Computed values

crystal	space group	case	functional	remark	result	experiment
barium arsenide (Ba$_{2}$As)	Fm$\bar{3}$m	-	rSCAN	-	electronic density of states near the Fermi level (within about 0.2 eV) 0.640 states/eV per atom; mean Fermi speed 4.043 10⁵ m/s	-
magnesium rhodium platinum boride (MgRh$_{2}$PtB)	P4/mmm	-	PBEsol	-	wavenumber of the lowest-lying optical phonon at the Brillouin zone centre (negative if imaginary) 94.35 cm-1; ρ$_{ab}$ (phonon-limited, 300 K) 23.41 uOhm cm; phonon-limited resistivity along the c axis at room temperature 31.59 uOhm cm; electron-phonon coupling parameter 0.399; electronic mean free path ℓ at room temperature 5.338 nm	-
AuAsTe$_{4}$	C2/m	+1.5% uniaxial strain along [100], other dimensions held	HSE06	-	electronic density of states near the Fermi level (within about 0.2 eV) 0.488 states/eV per atom	-
half-Heusler MgPtSb	F-43m	-	PET-OMat-S (machine-learned potential)	-	mean atomic volume 21.4 A^3/atom	-
CsH$_{2}$N	P2$_{1}$/m	-	r2SCAN	-	static ε$_{r}$ 16.4	-
In$_{5}$As$_{4}$Sb	I$\bar{4}$	+1.2% shear strain between [001] and [110]	GFN1-xTB (tight binding)	-	wavenumber of the lowest-lying optical phonon at the Brillouin zone centre (negative if imaginary) 23.74 cm-1	-
barium iron copper oxide (Ba$_{4}$FeCuO$_{6}$)	C2/m	-	HSE06	doubtful	CBM effective mass 0.59 mₑ	-
AlPt	Pmma	on the lattice of CoPt	HISS	-	calculated band gap 0.00 eV	unstrained AlPt (cubic chiral B20 (FeSi type), P213): band gap = 0 eV (metallic, no gap)
Cd$_{2}$Mg$_{2}$STe$_{3}$	P3m1	-	HSE06	-	length of lattice vector a 4.473 Å; lattice constant c 14.64 Å; density ρ 4.506 g/cm3; mean distance to the closest neighbouring atom 2.704 Å	-
Al$_{2}$Tl$_{2}$OSe$_{3}$	P3m1	-	r2SCAN	-	mean atomic volume 20.7 A^3/atom	-
Nb$_{3}$Ir intermetallic	Pm$\bar{3}$n	-	PBEsol	-	length of lattice vector a 5.109 Å; density ρ 11.73 g/cm3; mean distance to the closest neighbouring atom 2.630 Å	a = 5.139 Å (A15), density = 11.52 g/cm³
InFeB2O6	R-3	+1% uniaxial strain along [11-20]	PBEsol	not the ground state	mean atomic volume 9.7 A^3/atom	-
BaMg3La2	P4/mmm	-	AM05	-	wavenumber of the lowest-lying optical phonon at the Brillouin zone centre (negative if imaginary) 61.80 cm-1	-
NbV$_{5}$Ir$_{2}$ intermetallic	P$\bar{4}$m2	-	r2SCAN+SOC	-	mean atomic volume 14.1 A^3/atom	-
magnesium tin fluoride (MgSnF$_{6}$)	P312	-	vdW-DF2	-	ΔH$_{f}$ -3.10 eV per atom	-
magnesium cadmium zinc selenide (Mg$_{2}$CdZnSe$_{4}$)	P$\bar{4}$m2	-2% biaxial strain in the (110) plane	MACE-MPA-0 (machine-learned potential)	-	strain energy per atom 3.417 meV atom⁻¹; average in-plane normal stress (+ tensile, − compressive) -1.029 GPa	-
CuNi3	Fmmm	-	HSE06	doubtful	highest phonon frequency at q = 0 for the cell used in the calculation 284.6 cm-1	-
Ag2CaSnSe4	I-42m	-	SevenNet-l3i5 (machine-learned potential)	-	ΔH$_{f}$ -0.63 eV per atom	-
Nb4Ru3Mo2	P-3m1	-	MACE-MPA-0 (machine-learned potential)	-	mean atomic volume 16.2 A^3/atom	-
cesium sodium rhodium chloride (Cs$_{2}$NaRhCl$_{6}$)	Fm$\bar{3}$m	-	rSCAN	doubtful: it includes the strain energy of another functional's geometry	ΔH$_{f}$ -1.69 eV per atom	-
Hf$_{2}$IrRh intermetallic	Fm$\bar{3}$m	on the lattice of Y2IrRh	HSE06	-	calculated band gap 0.00 eV	-
SrCaAsCl	R3m	-	PBEsol	-	calculated band gap 1.24 eV	-
HgZnSe2	I-42d	-	PET-OMAD-S (machine-learned potential)	-	mean atomic volume 25.3 A^3/atom	-
indium chloride (InCl)	Cmcm	+1.5% biaxial strain in the (001) plane, other dimensions held	r2SCAN	-	calculated E$_{g}$ (direct) 1.693 eV	-